DFT results

r2SCAN+D3(BJ)-ATM gives Bi1 K2 Na1 in P63/mmc a volume of 38 Å3/atom. DFT-r2SCAN gives Cd1 Hg2 S5 Zn2 in Imm2 a hole eff. mass (directional harmonic avg.) of 0.312 mₑ. DFT-r2SCAN predicts that Al4 Ta1 Y1 in F-43m (on the lattice of ScTaAl4) has a ⟨dNN⟩ of 2.739 angstrom and an average nearest-neighbor distance at the 16-coordinate Y site of 3.082 angstrom. DFT-PBEsol predicts that NiAu2Cu in Pmmm (remark: doubtful: it relaxed to a cell whose proportions differ from the given one's by over 8%) has a bulk modulus of 184 GPa. DFT-r2SCAN predicts that Hf1 Ru1 Si2 Ti1 in I-4m2 has a single-crystal elastic constant C33 of 312.1 GPa, a single-crystal elastic constant C44 of 69.23 GPa, a νH of 0.349, a longitudinal sound velocity vl (polycrystalline) of 5.651 km/s, an aggregate shear-wave velocity VS of 2.719 km/s and an elastic Debye temperature θD of 363.1 K. DFT-PBEsol gives In2 Zn1 Zr1 in I4/mmm a density of states N(E) averaged over approximately EF ± 0.2 eV of 0.690 states/eV per atom, an average Fermi velocity of 4.704 10⁵ m/s, a shear modulus (VRH average) of 53.41 GPa, an aggregate Young's modulus Y (VRH) of 134.3 GPa, a single-crystal elastic constant C11 of 144.5 GPa and a single-crystal elastic constant C12 of 85.26 GPa. r2SCAN+D3(BJ)-ATM gives As2 In5 P2 Sb1 in Cm (+0.8% uniaxial strain along [100]) an E_strained − E_unstrained of 0.523 meV per atom and a uniaxial normal stress (compression negative) of 0.742 GPa. mTASK predicts that Li1 Sc1 Te2 in R-3m has a hole eff. mass (directional harmonic avg.) of 0.344 mₑ. DFT-r2SCAN predicts that Bi1 Na2 O6 Ta1 in R3 (-1.6% biaxial strain in the (10-10) plane) has a c-axis length of 13.60 angstrom, a density of 7.279 g/cc, a ⟨dNN⟩ of 2.044 angstrom, a shortest Na–neighbor distance in the first coordination shell of 2.291 angstrom, a longest Na bond length in the first coordination shell of 2.309 angstrom and an out-of-plane strain ε⊥ for the (10-10) orientation of 1.191 %. DFT-PBEsol predicts that Co9 Ta2 Ti1 in P-3m1 (-3% biaxial strain in the (0001) plane) (remark: without LO-TO splitting) has a top zone-centre optical mode of 337 1/cm. r2SCAN+D3(BJ) predicts that Al1 Mg1 Y4 Zn2 in R-3m has a density of states N(E) averaged over approximately EF ± 0.2 eV of 0.857 states/eV per atom. r2SCAN+D3(BJ) gives Cs4 Li4 Se1 Te3 in I4mm a mean clamped-ion dielectric constant of 4.212, a n_avg (long-wavelength limit, mean over directions) of 2.052 and an optical birefringence (extraordinary minus ordinary) of -0.083. PET-OMAD-S (machine-learned potential) gives Mo1 Ni3 in Pm-3n a single-crystal elastic constant C11 of 447.2 GPa, a single-crystal elastic constant C12 of 133.6 GPa and a single-crystal elastic constant C44 of -14.18 GPa. DFT-r2SCAN gives antiperovskite Sr3PbO in Pm-3m (-1% biaxial strain in the (110) plane) a density of 5.942 g/cc, a ⟨dNN⟩ of 2.777 angstrom, a shortest Pb–neighbor distance in the first coordination shell of 3.617 angstrom, a longest Pb bond length in the first coordination shell of 3.670 angstrom and an out-of-plane strain ε⊥ for the (110) orientation of 0.437 %. PET-OMat-S (machine-learned potential) predicts that KRb2BP2 in I4/mmm has a lowest optical-branch frequency at the BZ center (negative for an imaginary mode) of -52.11 1/cm. r2SCAN-L gives Sr2SeH2 in I4/mmm a CBM effective mass of 0.46 mₑ. DFT-r2SCAN gives B1 C4 Cu1 N4 in P-43m (+2.4% biaxial strain in the (111) plane, other dimensions held) (remark: without LO-TO splitting) a top zone-centre optical mode of 2284 1/cm. mBEEF predicts that I5 Li1 Sn2 in C2 (-1% uniaxial strain along [100]) has a uniaxial normal stress (compression negative) of -0.123 GPa. Experimentally, CuI (F-43m) has a volume of 29.08 Å³/atom (diffraction). PET-MAD-S 1.6 (machine-learned potential) predicts that gamma-CuI has a volume of 27 Å3/atom. r2SCAN+rVV10 gives C1 N3 Nb2 Ti2 in P4mm a ΔHf of -1.5 eV/atom. PET-OMAD-S+D3(BJ) (machine-learned potential) gives Br2 Cl1 I1 in C2/m a shear modulus (VRH average) of 10.84 GPa, an aggregate Young's modulus Y (VRH) of 26.14 GPa, a max. Γ phonon freq. (computed cell) of 279.0 1/cm, a BrCl–BrI mixing energy (Cmcm endmembers as reference) of -17.46 meV per atom and a νH of 0.205. DFT-r2SCAN predicts that Ge1 Si1 in Amm2 has a volume of 21 Å3/atom. DFT-r2SCAN predicts that As3 Ba4 Bi1 O10 in P1 has a static εr of 18. DFT-r2SCAN predicts that Ba2LaTaO6 in R-3 (-1.2% biaxial strain in the (10-10) plane) (remark: without LO-TO splitting) has a top zone-centre optical mode of 790 1/cm. DFT-PBEsol predicts that As1 Ba2 O6 Sc1 in Fm-3m has a CBM effective mass of 0.57 mₑ. DFT-r2SCAN gives Cd1 Hg2 Se5 Zn2 in R3m a lowest optical-branch frequency at the BZ center (negative for an imaginary mode) of 17.77 1/cm. DFT-r2SCAN gives NiSi2 in Fm-3m (+3% uniaxial strain along [110]) (remark: without LO-TO splitting) a top zone-centre optical mode of 360 1/cm. SevenNet-0 (machine-learned potential) gives Ge1 Li2 Se2 Te1 in Imm2 (-1.5% biaxial strain in the (001) plane) a volume of 26 Å3/atom. MACE-MPA-0 (machine-learned potential) predicts that Ni8 W1 in I4/mmm has a shear modulus (VRH average) of 94.94 GPa, an aggregate Young's modulus Y (VRH) of 247.7 GPa, a single-crystal elastic constant C11 of 354.7 GPa, a single-crystal elastic constant C12 of 94.51 GPa, a single-crystal elastic constant C13 of 174.0 GPa and a single-crystal elastic constant C33 of 308.1 GPa. GAM gives In3Ga2As2Bi3 in R3m a lowest optical-branch frequency at the BZ center (negative for an imaginary mode) of 18.76 1/cm. PET-OMat-S+D3(BJ) (machine-learned potential) gives Al1 Ga1 Se2 in Cm a ΔHf of -0.6 eV/atom. DFT-r2SCAN gives NiLuZn in P-62m a computed Eg of 0.0 eV.